Calculated properties

Crystal & Space group & Case & experiment & Functional & Remark & Volume per atom [Å3/atom] \\
\hline
rutile SnO2 & P42/mnm & - & volume 11.97 Å³/atom (diffraction) & PBEsol & - & 12.1 \\
monoclinic MnFeS$_2$O$_8$ & C2/m, monoclinic & m/n superlattice, m = 1, n = 1 & - & PBE & - & 12.3 \\
tetragonal Ba$_2$F$_2$IBr & P4mm, tetragonal & m/n superlattice, m = 1, n = 1 & - & MACE-MPA-0 (machine-learned potential) & - & 28.6 \\
rhombohedral Al$_2$InGaP$_2$As$_2$ & R3m, rhombohedral & m/n superlattice, m = 1, n = 1 & - & SevenNet-l3i5 (machine-learned potential) & - & 23.5 \\
trigonal Cd$_2$SeTe & P3m1, trigonal & - & - & PET-OMat-S (machine-learned potential) & - & 33.1 \\
tetragonal SrCaCo$_2$O$_4$ & P4/mmm, tetragonal & m/n superlattice, m = 1, n = 1 & - & PBE & - & 12.5 \\
AgAuNi2Pd2Sn2 & P3m1 & 2 + 2 superlattice & - & LDA & - & 17.2 \\
hexagonal NbWS$_4$ & P$\bar{6}$m2, hexagonal & - & - & GFN1-xTB (tight binding) & - & 16.8 \\
orthorhombic Al$_2$PBr & Pmn2$_1$, orthorhombic & - & - & SevenNet-0 (machine-learned potential) & - & 27.1 \\
tetragonal MgCdSi$_2$P$_4$ & I$\bar{4}$, tetragonal & - & - & PBEsol & - & 20.8 \\
cubic PtNiSi & F$\bar{4}$3m, cubic & - & - & MACE-MPA-0 (machine-learned potential) & - & 14.1 \\
TmFe2Si2 & I4/mmm & - & - & PET-OMat-S (machine-learned potential) & - & 14.6 \\
monoclinic Ru$_2$Ni$_2$GeSi$_3$ & Pm, monoclinic & - & - & MACE-MPA-0 (machine-learned potential) & - & 13.4 \\
hexagonal SnSb & P6/mmm, hexagonal & m/n superlattice, m = 1, n = 1 & SnSb (Fm-3m): volume 28.79 Å³/atom (diffraction) & revPBE & - & 29.3 \\
PdCl2 & R-3m & - & PdCl2 (Pnnm): volume 23.33 Å³/atom (diffraction) & LDA & - & 19.1 \\
AgTaO3 & Pm-3m & - & AgTaO3 (R3c): volume 12.10 Å³/atom (diffraction) & PBE & - & 12.7 \\
rhombohedral IrCu$_3$ & R$\bar{3}$m, rhombohedral & - & - & PET-OMat-S (machine-learned potential) & - & 12.8 \\
ZrSeTe & C2/m & - & - & LDA & - & 25.8 \\
2H-BaMnO$_3$ & P6$_3$/mmc, hexagonal & - & volume 13.54 Å³/atom (diffraction) & MACE-MPA-0 (machine-learned potential) & not the ground state & 14.4 \\
NbW2 & Fmmm & - & - & vdW-DF-C09 & - & 16.3 \\
tetragonal Hf$_2$Ti$_2$CN & I$\bar{4}$m2, tetragonal & m/n superlattice, m = 1, n = 1 & - & MACE-MPA-0 (machine-learned potential) & - & 14.4 \\
wurtzite AlP & P6$_3$mc, hexagonal & - & - & PBE & - & 20.9 \\
monoclinic YScAlN$_3$ & P2/m, monoclinic & m/n superlattice, m = 1, n = 1 & - & PET-OMAD-S (machine-learned potential) & - & 11.3 \\
orthorhombic RhGe & Pnma, orthorhombic & - & volume 15.01 Å³/atom (diffraction) & PBEsol & - & 14.8 \\
ordered ZnTe0.25Se0.25S0.5 & P-4m2 & (2+2) SL & - & PET-OMAD-S+D3(BJ) (machine-learned potential) & - & 21.3 \\
triclinic Co$_2$Ir$_2$NiCu$_3$ & P1, triclinic & m/n superlattice, m = 2, n = 2 & - & MACE-MPA-0 (machine-learned potential) & - & 12.4 \\
Hf2ZrTiO8 & P-4m2 & 1 + 1 superlattice & - & PET-OMAD-S (machine-learned potential) & - & 10.6 \\
hexagonal PbMgSe$_2$ & P6$_3$mc, hexagonal & - & - & r2SCAN & - & 32.0 \\
trigonal In$_3$GaTe$_2$SeS & P3m1, trigonal & m/n superlattice, m = 2, n = 2 & - & rev-vdW-DF2 & - & 30.9 \\
C15 HfNi$_2$ & Fd$\bar{3}$m, cubic & - & volume 13.72 Å³/atom (diffraction) & PBE & - & 13.8 \\
monoclinic TaTiNb$_2$Re$_4$ & P2/m, monoclinic & m/n superlattice, m = 1, n = 1 & - & LAK & - & 16.4 \\
fcc Ag & - & - & volume 16.87 Å³/atom (diffraction) & EAM (force field) & - & 17.1 \\